Simulation summary

B3LYP run on WSSe in P-6m2, neutral S-on-W antisite (next to 6 S), 24-atom cell (remark: doubtful) finished: computed widest gap near the Fermi level = 1.101 eV; vs measured: WSSe (P3m1): optical gap = 1.89 eV (film, 1 layer, 4 K, reflectance contrast and photoluminescence)
HSE06@PBE run on ordered GaP0.25As0.75 in P3m1, aluminum-on-gallium substitution (Al_Ga) (site 3 of 4), 1 in 16 finished: computed widest gap near the Fermi level = 1.212 eV, computed gap between filled and empty levels = 1.212 eV; vs measured: GaP0.25As0.75 (alloy, F-43m): band gap = 1.72 eV (film, photoluminescence)
DFT (PBEsol) run on ZnSiO3 in Ibam, indium-on-silicon substitution (In_Si), 12.5% In (remark: doubtful: the moment doesn't fit the electron count, so bands are partly filled on this k-mesh) finished: computed widest gap near the Fermi level = 3.031 eV, computed gap between filled and empty levels = 0.000 eV
MS2 run on In5Al2As7 in Cm, neutral arsenic vacancy defect (Vac_As) (site 2 of 7), 42-atom cell (remark: doubtful: the moment doesn't fit the electron count, so bands are partly filled on this k-mesh) finished: computed widest gap near the Fermi level = 0.360 eV, computed gap between filled and empty levels = 0.000 eV
PBE0 run on La2O3 in P6/mmm finished: computed widest gap near the Fermi level = 3.677 eV, computed gap between filled and empty levels = 3.677 eV; vs measured: La2O3 (P-3m1): band gap = 6.0 eV
rVV10 run on W2Mo2S3Se5 in P3m1, neutral Se vacancy (site 1 of 5), 36-atom cell finished: computed widest gap near the Fermi level = 0.357 eV, computed gap between filled and empty levels = 0.021 eV
DFT (r2SCAN) run on PbSi5C6 in P3m1, neutral Si-on-C antisite (site 2 of 6), 36-atom cell finished: computed widest gap near the Fermi level = 0.436 eV, computed gap between filled and empty levels = 0.436 eV
DFT (LDA) run on Li2ZnSnSe4 in I-4, iron-on-zinc substitution (Fe_Zn), 1 in 4 finished: computed widest gap near the Fermi level = 0.666 eV, computed gap between filled and empty levels = 0.044 eV; vs measured: undoped Li2ZnSnSe4 (monoclinic, Pc): band gap = 2.0 eV
DFT (PBE) run on GeSi9 in I-4, Bi substituting for Ge, 1 in 4 finished: computed widest gap near the Fermi level = 0.455 eV, computed gap between filled and empty levels = 0.000 eV
DFT (PBEsol) run on ordered Sn0.125Si0.375Ge0.5 in P-43m, aluminum-on-tin substitution (Al_Sn), 1 in 4 finished: computed widest gap near the Fermi level = 0.247 eV, computed gap between filled and empty levels = 0.000 eV
DFT (LDA) run on β-ZrNCl, oxygen-on-chlorine substitution (O_Cl), 1 in 8 finished: computed widest gap near the Fermi level = 1.969 eV, computed gap between filled and empty levels = 0.000 eV; vs measured: undoped ZrNCl (R-3m): band gap = 3.0 eV
DFT (LDA) run on Zr2GeSiO8 in I-4 finished: computed widest gap near the Fermi level = 4.175 eV, computed gap between filled and empty levels = 4.175 eV
hybrid DFT (HSE06) run on Ag2HfWS6 in R3 finished: computed widest gap near the Fermi level = 0.704 eV, computed gap between filled and empty levels = 0.704 eV
DFT (PBE) run on ordered Mg0.75Zn0.25S in P-6m2, aluminum-on-zinc substitution (Al_Zn), 1 in 4 finished: computed widest gap near the Fermi level = 1.778 eV, computed gap between filled and empty levels = 0.000 eV
HSEsol run on Hf3ZrO8 in Amm2 finished: computed widest gap near the Fermi level = 5.977 eV, computed gap between filled and empty levels = 5.977 eV
DFT (PBE) run on ordered GaP0.5As0.5 in P3m1, neutral gallium vacancy defect (Vac_Ga) (next to 1 As and 3 P), 36-atom cell finished: computed widest gap near the Fermi level = 0.765 eV, computed gap between filled and empty levels = 0.000 eV; vs measured: undoped GaP0.5As0.5 (alloy, F-43m): band gap = 2.05 eV
DFT (PBEsol) run on W2MoS3Se3, two-dimensional (2D) nanosheet finished: computed widest gap near the Fermi level = 1.733 eV, computed gap between filled and empty levels = 1.733 eV
vdW-DF-cx run on CdZn2In2O6 in R3m finished: computed widest gap near the Fermi level = 0.431 eV, computed gap between filled and empty levels = 0.431 eV
DFT (PBE) run on CdHgCa2S4 in P3m1 finished: computed widest gap near the Fermi level = 0.882 eV, computed gap between filled and empty levels = 0.882 eV
PBE0 run on CsFeS2 in Imm2 finished: computed widest gap near the Fermi level = 3.284 eV, computed gap between filled and empty levels = 3.284 eV, largest spin moment on one atom = 3.573 μB
HSE03 run on TiSiC2 in P6_3mc finished: computed widest gap near the Fermi level = 1.813 eV, computed gap between filled and empty levels = 1.813 eV
PBE0 run on Cd2GaTaP4 in Pmm2, Si substituting for P (next to 2 Cd and 2 Ta), 1 in 16 finished: computed widest gap near the Fermi level = 1.052 eV, computed gap between filled and empty levels = 1.052 eV, net spin moment of the cell = 1 μB, largest spin moment on one atom = 0.160 μB
PBE+D3 run on BiSbTe3 in Pmc2_1, neutral tellurium antisite on the bismuth site (Te_Bi) (site 1 of 2), 40-atom cell finished: computed widest gap near the Fermi level = 0.297 eV, computed gap between filled and empty levels = 0.000 eV
DFT (LDA) run on CdTe, neutral cadmium vacancy defect (Vac_Cd), 32-atom cell (remark: doubtful: the moment doesn't fit the electron count, so bands are partly filled on this k-mesh) finished: computed widest gap near the Fermi level = 0.704 eV, computed gap between filled and empty levels = 0.000 eV; vs measured: undoped CdTe (F-43m): band gap = 1.44 eV (298 K)
DFT (r2SCAN) run on Sc2InAlN4 in P2/m, neutral indium vacancy defect (Vac_In), 32-atom cell (remark: doubtful: the moment doesn't fit the electron count, so bands are partly filled on this k-mesh) finished: computed widest gap near the Fermi level = 1.646 eV, computed gap between filled and empty levels = 0.000 eV
PBE0@PBE run on In2Al5P6As in Cm, neutral In-on-Al antisite (site 1 of 5), 42-atom cell finished: computed widest gap near the Fermi level = 2.568 eV, computed gap between filled and empty levels = 2.568 eV
DFT (PBEsol) run on NaH3SO5 in Cc, nitrogen-on-oxygen substitution (N_O) (site 5 of 5), 5% N finished: computed widest gap near the Fermi level = 3.424 eV, computed gap between filled and empty levels = 1.982 eV
PBEsol0 run on Ge3Si3N8 in C2, Sb substituting for Ge (site 1 of 2), 1 in 6 (remark: doubtful: the moment doesn't fit the electron count, so bands are partly filled on this k-mesh) finished: computed widest gap near the Fermi level = 1.812 eV, computed gap between filled and empty levels = 0.000 eV, net spin moment of the cell = 0.750 μB, largest spin moment on one atom = 0.144 μB
PBEsol+D3 run on beta-K2SO4-type Ba2SiO4 finished: computed widest gap near the Fermi level = 4.866 eV, computed gap between filled and empty levels = 4.866 eV
DFT (PBE) run on Sc2Ga2AlN5 in R-3m, neutral gallium antisite on the aluminum site (Ga_Al), 40-atom cell finished: computed widest gap near the Fermi level = 1.269 eV, computed gap between filled and empty levels = 1.269 eV
DFT (r2SCAN) run on ordered Ge0.5Si0.5O2 in P-42_1m, antimony-on-germanium substitution (Sb_Ge), 1 in 4 finished: computed widest gap near the Fermi level = 2.353 eV, computed gap between filled and empty levels = 0.000 eV
DFT (PBEsol) run on ordered Sc0.6Ga0.4N in C2/m finished: computed widest gap near the Fermi level = 1.049 eV, computed gap between filled and empty levels = 1.049 eV